DFT results

## HoSbTe$_{3}$ (space group #160)
r²SCAN+D4 results
remark: 4f moments left out
net moment: 0.00 μB per atom

## orthorhombic CaVO3 (space group Pnma)
HSE06 results
theoretical least direct gap: 1.76 eV
density: 4.31 g/cm³
energy above competing phases: 24 meV/atom
experiment: density 4.291 g/cm³ (perovskite type, X-ray cell volume)

## RuNb7Si8O32 (space group I-42m)
r2SCAN results
remark: the magnetic order is undecided
largest atomic moment: 2.96 μB
magnetisation: 0.02 T
size of the spin polarisation at Fermi level: 100 %
lead of parallel spins over the best other order: -4 meV per magnetic atom

## Sc$_{4}$GeTe$_{4}$ (space group #12)
r2SCAN results
density: 5.21 g/cm³
energy above competing phases: 4 meV/atom
cohesive energy: 4.56 eV/atom
states at Fermi level: 0.07 per eV per atom

## Ba$_{16}$Co$_{15}$TiO$_{48}$ (space group #2)
r²SCAN+U results
density: 6.02 g/cm³
energy above competing phases: 8 meV/atom

## GeSi3O8 (space group P3221)
HSE06 results
theoretical band gap: 6.94 eV

## Y$_{2}$PtGe(100) slab (space group #11)
PBEsol results
work function: 3.10 eV

## Hf$_{2}$ZrGe$_{2}$ (space group #65)
r2SCAN results
density: 10.37 g/cm³
energy above competing phases: 4 meV/atom
cohesive energy: 6.04 eV/atom
states at Fermi level: 0.66 per eV per atom

## As$_{16}$S$_{17}$ (space group #1), Ge replacing As
the study of a defect (r²SCAN+rVV10, along one configuration coordinate) results
defect's Huang-Rhys factor: 21.4
room-temperature width of the acceptor's emission band: 0.40 eV

## pyrochlore terbium titanate
HSE06 results
remark: 4f levels left out
theoretical least direct gap: 4.54 eV
theoretical band gap with spin-orbit coupling: 4.54 eV

## Ni$_{3}$PtSi$_{4}$ (space group #11)
r2SCAN results
net moment: 0.00 μB per atom

## HfSiSe (hafnium silicon selenide) (space group #129)
r2SCAN results
density: 8.20 g/cm³
energy above competing phases: -36 meV/atom
cohesive energy: 5.62 eV/atom
states at Fermi level: 0.17 per eV per atom
experiment: density 8.65 g/cm³ (tetragonal, X-ray density)

## RbZn$_{4}$P$_{3}$ (space group #123), neutral missing Zn atom
r2SCAN results
change of the net moment by a vacancy: 0.00 μB

## CaNiIrSi2 (space group I-4m2)
r2SCAN results
net moment: 0.00 μB per atom

## Ba$_{3}$(PSe$_{4}$)(PO$_{4}$) (space group #2)
r2SCAN results
shear modulus: 15 GPa
Young's modulus: 39 GPa

## ordered CdSnSb$_{0.5}$P$_{1.5}$ (space group #5)
r²SCAN+rVV10 results
energy of the cheapest swap of two unlike atoms: 0.80 eV

## MnAl$_{2}$Si (space group #194)
r2SCAN results
volume: 13.6 Å³ per atom

## NaAlSe$_{2}$ (space group #122)
r²SCAN+rVV10 results
volume: 25.5 Å³ per atom
experiment: NaAlSe2 (C2/c): volume 24.88 Å³/atom (diffraction)

## ordered Hg$_{0.2}$Cd$_{0.8}$S (space group #160)
HSE06 results
theoretical band gap: 1.51 eV

## ordered CuGa$_{0.875}$Al$_{0.125}$O$_{2}$(120) slab (space group #12)
r2SCAN results
surface energy: 0.88 J/m²

## CdSc2Te4 (space group Fd-3m)
HSE06 results
theoretical least direct gap: 0.53 eV
theoretical band gap with spin-orbit coupling: 0.21 eV

## Mg3ZnS4 (space group P-43m)
TASK results
theoretical band gap: 4.85 eV

## SrGaAlTe4 (space group P4/nbm), (310) surface
r²SCAN+rVV10 results
surface energy: 0.43 J/m²

## Ca$_{2}$Pt$_{3}$Si (space group #166)
r²SCANh results
theoretical band gap: 0.00 eV